DFT results

## spinel manganese dioxide, -2.25% biaxial strain in the (001) plane
GGA-PBEsol results
highest spin magnetic moment among all atomic sites: 2.795 μB
E_strained − E_unstrained: 6.971 meV/atom
⟨σ∥⟩ (tension positive): -4.396 GPa
expt.: unstrained MnO2 (P42/mnm): ordered moment = 2.34 μB (for Mn)

## ZrSnS4, sheet
GGA-PBE results
mean in-plane stiffness (2D Young's modulus): 57.14 N/m

## Pb₃WS₆ (Fm3̄m, no. 225)
GGA-PBE results
density ρ: 6.290 g/cm3
average nearest-neighbor distance: 2.643 angstrom
unit-cell parameter a: 10.18 angstrom
mean radius of the first coordination shell around the lead site: 3.428 angstrom

## ordered Hg₀.₂₅Zn₀.₇₅Se₀.₅Te₀.₅ (Pmm2, no. 25)
GGA-PBEsol results
remark: doubtful: the gap is so narrow that the bands may be inverted
orientationally averaged effective hole mass (harmonic average): 0.083 m0

## CuTa₂P₃F₃ (Cm, no. 8)
LDA results
theoretical bandgap energy: 0.00 eV

## La₂MnFeO₆ (R3̄, no. 148), +2% uniaxial strain along [0001]
rSCAN results
remark: not the ground state
total magnetic moment per atom: 0.10 μB per atom

## ordered Ta₀.₅Nb₀.₅N (Imm2, no. 44)
GGA-PBE results
remark: without LO-TO splitting
highest phonon wavenumber at q = 0 (without LO–TO splitting): 577 cm^-1

## ordered Zn₀.₂₅Cd₀.₇₅Te (P4̄3m, no. 215)
r²SCAN results
theoretical bandgap energy: 1.26 eV

## Ca₂Y₂CAs₂ (P6̄m2, no. 187)
GGA-PBEsol results
E_form: -0.63 eV/atom

## ordered InSe₀.₇₅S₀.₂₅, nanosheet, +2% biaxial strain in its plane
PET-OMAD-S (machine-learned potential) results
E_strained − E_unstrained: 5.585 meV/atom
mean in-plane stress (σxx + σyy)/2 (negative in compression): 1.256 N/m

## SnSTe, nanosheet
r²SCAN results
DOS within ~0.2 eV of EF: 0.196 states/eV per atom

## Ag₂FeGeO₄ (Pc, no. 7)
PBE+U results
E_form: -1.28 eV/atom

## Pd₅PtGe₃ (Amm2, no. 38), +3% biaxial strain in the (001) plane, other dimensions held
GGA-PBEsol results
DOS within ~0.2 eV of EF: 0.257 states/eV per atom
E_strained − E_unstrained: 29.03 meV/atom
⟨σ∥⟩ (tension positive): 9.739 GPa

## ZrSiGe₂ (P4̄m2, no. 115)
GGA-PBE results
DOS within ~0.2 eV of EF: 0.538 states/eV per atom
⟨vF⟩: 2.928 10⁵ m/s

## ordered Hg₀.₅Zn₀.₅S₀.₅Te₀.₅ (P3m1, no. 156)
r²SCAN results
unit-cell parameter a: 4.194 angstrom
lattice parameter c: 7.118 angstrom
density ρ: 6.519 g/cm3
average nearest-neighbor distance: 2.539 angstrom

## HfTiO4 (P-4m2)
LDA results
remark: doubtful
electron effective mass: 0.96 m0

## FeCoPd (P3m1, no. 156), -2% uniaxial strain along [0001]
AM05 results
total magnetic moment per atom: 1.56 μB per atom

## fluorite-type PtGa₂
r²SCAN results
mean atomic volume: 17.4 Å3/atom
expt.: volume = 17.21 Å³/atom (diffraction)

## CaAl2HfO6 (R32)
GGA-PBEsol results
orientationally averaged effective hole mass (harmonic average): 0.909 m0

## PdAs2S6 (C2/m)
LDA results
DOS within ~0.2 eV of EF: 0.247 states/eV per atom

## ordered Sr₀.₅Ca₀.₅CoO₂ (I4/mmm, no. 139), +1.5% biaxial strain in the (110) plane
GGA-PBE results
total magnetic moment per atom: 0.52 μB per atom

## ordered Zr₀.₂₅Ti₀.₇₅N (Pm3̄m, no. 221)
HSE results
theoretical bandgap energy: 0.00 eV

## Mg₂TiSnO₆ (R3, no. 146)
rigid-ion Morse (force field) results
c44: 54.84 GPa
isotropic Poisson ratio (VRH): 0.296
polycrystalline longitudinal sound velocity: 7.358 km/s
aggregate shear-wave velocity VS: 3.963 km/s
Debye temperature derived from elastic moduli: 592.2 K

## SrPbBr₄ (P4/nmm, no. 129)
rev-vdW-DF2 results
E_form: -1.62 eV/atom